Calculations on wurtzite ZnO (P63mc) with GGA-PBE yield a lattice parameter along the a axis of 3.279 Å, a length of lattice vector c of 5.294 Å, a density of 5.481 g/cm³, an average nearest-neighbor distance of 1.999 Å, a shortest Zn–neighbor distance in the first coordination shell of 1.999 Å and a longest Zn–neighbour distance in the first coordination sphere of 2.007 Å. Measurements on it find a = 3.25 Å (wurtzite, bulk) and a density of 5.6 g/cm³ (zincite). With r2SCAN+rVV10, we obtain for Pd₅ZnSe (P4/mmm, No. 123) (same cell size and shape as Pd₅CdSe) an electronic DOS in a window of about ±0.2 eV centered on the Fermi energy of 0.288 states/eV per atom. Calculations on hafnium silicate (HfSiO₄) (P-42₁m, No. 113) with SevenNet-0 (machine-learned potential) yield a ΔE_f of -2.97 eV per atom. As measured, HfSiO4 (hafnon (zircon structure), I41/amd) has a formation enthalpy of -2050.6 kJ/mol (298 K, drop solution calorimetry). Calculations on a two-dimensional crystal of ordered Mo₀.₅W₀.₅S₂ (in-plane uniaxial ε = +3%, ⊥ shortest lattice translation) with LAK yield an ionization potential of 5.98 eV. Calculations on CaRh₂ (Fd-3m, No. 227) with LAK yield a V/N of 18.6 Å^3/atom. With HSE06@PBE, we obtain for Ge3SiO8 (C2) (+1.6% biaxial strain in the (010) plane, other dimensions held) a theoretical band-gap energy of 5.47 eV. With HSEsol, we obtain for germania (GeO₂) (R32, No. 155) a theoretical band-gap energy of 4.99 eV. In the lab, GeO2 (rutile, P42/mnm) shows a band gap of 4.6 eV (single crystal, spectroscopic ellipsometry). With revPBE+D3(BJ), we obtain for zinc selenide (ZnSe) (P4/nmm, No. 129) ((001) biaxial strain, ε = +3%) a V/N of 20.4 Å^3/atom. When unstrained ZnSe (F-43m) is measured, the volume is 22.55 Å³/atom (diffraction).